DFT results

Crystal	Space group	Method	vL (polycrystal) [km s⁻¹]	Polycrystalline transverse sound velocity [km s⁻¹]	ΘD (elastic) [K]	expt.
cubic indium(II) telluride	Fm3̄m	PET-OMat-S (machine-learned potential)	3.349	1.702	180.5	InTe (I4/mcm): Debye temperature = 169 K (single crystal, calorimetric, T^3 term of the specific heat)